Computed values

* YLi4Ag (#216): PBEsol ΔE_f 0.01 eV/atom
* In5PAs4 (I-4m2), +1.2% biaxial strain in the (001) plane: r2SCAN ε_⊥ (normal to the (001) plane) -1.325 %
* Pt (Fm-3m), +3% uniaxial strain along [111]: PBEsol volume per atom 15.2 Å^3/atom [observed: unstrained Pt (Fm-3m): volume 15.09 Å³/atom (diffraction)]
* Mg3HgSe4 (#65): mBJ calculated min. direct gap 0.432 eV
* NaBiSSe (#160): r2SCAN calculated band-gap energy 1.66 eV
* CdO (cadmium oxide) (#87), uniaxial ε_[100] = +3.6%, ε_⊥ = 0: HSE06 (remark: without LO-TO splitting) ω_max(Γ) 529 cm-1 [observed: unstrained CdO (rocksalt, Fm-3m): highest zone-centre phonon 262 cm⁻¹ (infrared measurements)]
* LaIrGa3 (#107), same cell size and shape as LaNiGa3: r2SCAN mean NN distance 2.582 Å, mean Ir-site bond distance (CN = 5) 2.449 Å
* NaAgSe (#216): WC calculated band-gap energy 0.00 eV
* TiZrIn (#194): PBEsol volume per atom 19.7 Å^3/atom
* galena (PbS) (Fm-3m), -2% biaxial strain in the (111) plane: r2SCAN0 volume per atom 25.8 Å^3/atom [observed: unstrained PbS (Fm-3m): volume 25.98 Å³/atom (200 K, diffraction)]
* Al4N3P (#156): PET-OMat-S (machine-learned potential) arithmetic mean of the Voigt and Reuss shear moduli 79.71 GPa, VRH Young's modulus 201.5 GPa, C11 239.4 GPa, C12 77.36 GPa, C13 91.43 GPa, C33 288.2 GPa
* Ba2OsBiO6 (#148), at 1.5 gigapascals: HISS (remark: not the ground state) maximum local spin moment 1.763 μ_B
* Ba2NiCd (R3m): PET-OMat-S (machine-learned potential) volume per atom 39.5 Å^3/atom
* La3Cd2 (#139): PBEsol ΔE_f -0.24 eV/atom
* FeTiF6 (#2): HSE06 (remark: not the ground state) maximum local spin moment 3.617 μ_B
* Nb2TiMo (#225): HSE06 (remark: without LO-TO splitting) ω_max(Γ) 231 cm-1